According to MN15-L, cubic Cu4P6N12O (I-43m) has a density of electronic states g(E) within roughly 0.4 eV on either side of the Fermi level of 0.373 states/eV per atom, a spin polarization around the Fermi energy of -78.22 % and a maximum spin magnetic moment on a single atom of 0.591 μ_B. At the LDA level, trigonal VZrS2Se2 (P-3m1) (under 2 GPa) shows a net magnetization of 0.12 μ_B/atom. According to MACE-MPA-0 (machine-learned potential), CrNbCN (C2/m) has a softest optical mode frequency at q = 0 (negative if unstable) of -214.4 cm-1. According to HSE06, Ta5VIrSb (Pmm2) has a formation enthalpy of -0.31 eV atom⁻¹. According to r2SCAN+D3(BJ), monoclinic C12H16CdN2O8 (C2/m) (under 4.5 GPa) has a V/N of 8.1 A^3/atom. In the lab, C12H16CdN2O8 (C2/m) at ambient pressure shows a volume of 9.86 Å³/atom (293 K, diffraction). According to HSE06+D3, monoclinic Sr2CaBr6 (C2/m) (uniaxial [001] strain of +0.75%) has a longest Ca–neighbour distance in the first coordination sphere of 2.942 Å and an average lateral strain of -0.155 %. According to LDA, tetragonal RbLiHgTe2 (I-4m2) (remark: doubtful) has an average ε∞ of 8.348 and a directionally averaged long-wavelength refractive index of 2.889. According to PET-MAD-S 1.6+D3(BJ) (machine-learned potential), Li2TeI6 (R-3) has a bulk modulus B of 14 GPa. According to EAM (force field), tetragonal PdCu4 (P42/m) has a V/N of 12.5 A^3/atom. As measured, PdCu4 (P42/m) has a volume of 12.44 Å³/atom (diffraction). According to r²SCAN, rhombohedral Zr2IrCo (R-3m) has a net magnetization of 0.00 μ_B/atom. According to CAM-B3LYP, tetragonal TiGeO4 (I-4) (lattice fixed to that of SiGeO4) has a photon energy at which the absorption coefficient reaches 10 μm⁻¹ of 9.872 eV, an optical reflectivity at a wavelength of 589 nm of 5.266 %, a real refractive index (589 nm) of 1.596, an imaginary refractive index (589 nm) of 0.000, a real refractive index (193 nm) of 1.717 and an imaginary refractive index (193 nm) of 0.000. At the r²SCAN level, UNi2Si2 (P4/nmm) (remark: not the ground state) shows a net magnetization of 0.53 μ_B/atom. According to PBEsol, trigonal MgTiCl6 (P3) has a V/N of 23.0 A^3/atom. According to SCAN, monoclinic Mg4CdHgS6 (P2/m) has a formation enthalpy of -1.21 eV atom⁻¹. According to HSE06+BSE, monoclinic Sr2LaTaO6 (C2/m) (remark: doubtful) has an electron–hole binding energy of the lowest direct excitonic state of 0.729 eV, a spectral position of the lowest-energy bright exciton of 4.851 eV and a BSE refractive index at 589 nm of 2.135. At the SOGGA level, hexagonal W3Co2Al3 (P-62m) shows a V/N of 14.0 A^3/atom. According to PBEsol, orthorhombic ordered In0.75Ga0.25Te (Pmmm) has a V/N of 28.1 A^3/atom. At the r²SCAN level, rhombohedral NiAu (R-3m) (remark: doubtful) shows a density of electronic states g(E) within roughly 0.2 eV on either side of the Fermi level of 1.101 states/eV per atom, an average band velocity magnitude at EF of 3.461 10⁵ m/s and a maximum spin magnetic moment on a single atom of 0.646 μ_B. According to r²SCAN, orthorhombic SrCuInS3 (Cmcm) (uniaxial [001] strain of -1.5%) has an E_strain of 1.159 meV per atom and a tension-positive uniaxial stress of -1.134 GPa. At the PET-OMat-S (machine-learned potential) level, tetragonal LaIr2AsSi (I4mm) shows a bulk modulus B of 132 GPa. According to PET-OMat-S (machine-learned potential), orthorhombic Ni5Cu2Au2 (Immm) (+2% (001) biaxial strain) has an E_strain of 8.231 meV per atom and an average in-plane normal stress (+ tensile, − compressive) of 5.195 GPa. According to LDA, tetragonal Cr2Mn3Al (P4/mmm) has a density of electronic states g(E) within roughly 0.2 eV on either side of the Fermi level of 0.726 states/eV per atom. At the PBEsol level, tetragonal V5Zn2Al (I4/mmm) shows a density of electronic states g(E) within roughly 0.2 eV on either side of the Fermi level of 0.921 states/eV per atom. According to HSE06, rhombohedral Ni3Al3Si (R-3m) has a bulk modulus B of 159 GPa. At the r²SCAN level, Sr2VS4 (I4/mmm) shows a V/N of 22.8 A^3/atom. At the MACE-MPA-0 (machine-learned potential) level, monoclinic RuFeP4 (P2/m) shows a bulk modulus B of 180 GPa. At the HSE06 level, Cs2HfI3Cl3 (Fmm2) shows a crystallographic density Dx of 4.125 g/cm3, a mean distance to the closest neighbouring atom of 2.924 Å, an a of 11.18 Å, a lattice parameter b of 11.51 Å, a lattice parameter c of 11.65 Å and a mean Hf-site bond distance (CN = 3) of 2.417 Å. According to HSE06, CdPb4Te2Se3 (Cm) has a mean Cd-site bond distance (CN = 6) of 3.115 Å. At the PBEsol level, rhombohedral Zn2Cd3S3Te2 (R3m) shows an elastic stiffness coefficient c44 of 16.09 GPa, a ν (Hill average) of 0.346, a longitudinal sound speed in the polycrystalline material of 3.893 km s⁻¹, a polycrystalline transverse sound velocity of 1.887 km s⁻¹ and a Debye temperature ΘD from the average sound velocity of 213.3 K. According to HSE06+D3, CBr3F (Pnma) (at 6 GPa) has a V/N of 20.3 A^3/atom. At the HLE17 level, HgF2 (Pnma) shows a conduction-band effective mass of 0.34 mₑ. According to HSE06, monoclinic Pd3Au2Ga2 (C2/m) (uniaxial [001] strain of -3%) (remark: doubtful: the cells may differ in a second way, such as a distortion that only some of them made, so their differences needn't come from the stated change) has a density of electronic states g(E) within roughly 0.2 eV on either side of the Fermi level of 0.273 states/eV per atom, an E_strain of -1.098 meV per atom and a tension-positive uniaxial stress of -1.362 GPa.